Calculated properties

HSE06@PBE run on SiWO₅ [Pm, #6] finished: calculated VBM–CBM gap = 4.43 eV
DFT-LDA run on ScGa2AlO6 [R3], -2.25% biaxial strain in the (0001) plane, other dimensions held finished: direction-averaged hole mass m_h (harmonic mean) = 1.965 mₑ, elastic strain energy = 18.71 meV/atom, mean in-plane stress (negative in compression) = -14.57 GPa
SevenNet-0 (machine-learned potential) run on wurtzite gallium nitride (remark: without LO-TO splitting) finished: highest phonon wavenumber at q = 0 (without LO–TO splitting) = 633 cm-1; vs lab value: highest zone-centre phonon = 692 cm⁻¹ (300 K, inelastic x-ray scattering)
SevenNet-0 (machine-learned potential) run on Ag₂TaSbO₆ [R-3, #148] finished: V/N = 12.4 A^3/atom
r²SCAN run on Li₂CuW₂O₈ [P-1, #2], under uniaxial strain of +3% in the [100] direction (remark: doubtful) finished: direction-averaged hole mass m_h (harmonic mean) = 1.567 mₑ
PET-MAD-S 1.6 (machine-learned potential) run on TiTaNb2N4 [P3m1], +1.5% biaxial strain in the (0001) plane finished: V/N = 10.6 A^3/atom
MACE-MPA-0+D3(BJ) (machine-learned potential) run on LaAlSi2O7 [C2] finished: VRH shear modulus G = 71.53 GPa, Young's modulus (Voigt–Reuss–Hill average) = 184.3 GPa, isotropic Poisson ratio (VRH) = 0.288, isotropic aggregate V_P = 7.436 km/s, polycrystalline shear wave velocity = 4.057 km/s, Debye temperature Θ_D from the average sound velocity = 595.1 K
DFT-LDA run on Sc₂InAlO₆ [R3, #146] finished: electron band mass = 0.46 mₑ
GGA-PBE run on Ge₂SSe, sheet, biaxially strained in plane by +1% (remark: doubtful: it relaxed to a cell whose proportions differ from the given one's by over 8%) finished: valence band maximum below the vacuum level = 4.75 eV
GGA-PBE run on In₃GaS₆ [R3, #146] finished: E_f = -0.50 eV per atom
SevenNet-l3i5 (machine-learned potential) run on Cr₃GaO [Pm-3m, #221], at 10 GPa finished: V/N = 9.8 A^3/atom
GGA-PBEsol run on Zr₂OsCu [P4/mmm, #123], under uniaxial strain of -1.6% in the [110] direction finished: calculated VBM–CBM gap = 0.00 eV
r²SCAN run on SiGe [R3m, #160] finished: V/N = 21.4 A^3/atom
GGA-PBEsol run on In₃Ga₂N₃As₂ [Imm2, #44] finished: density ρ = 6.306 g/cm^3, mean nearest-neighbor separation = 2.210 Å, cell length a = 3.637 Å, lattice parameter b = 3.758 Å, unit cell dimension c = 26.04 Å, mean distance d_avg of the 4 nearest atoms from the N site = 2.120 Å
DFT-LDA run on Ga2AsSb [Pmn21] finished: V/N = 24.9 A^3/atom
HSE06@PBE run on H2PbAlO2F3 [P-1], +1.2% biaxial strain in the (001) plane finished: calculated minimum direct band gap = 6.068 eV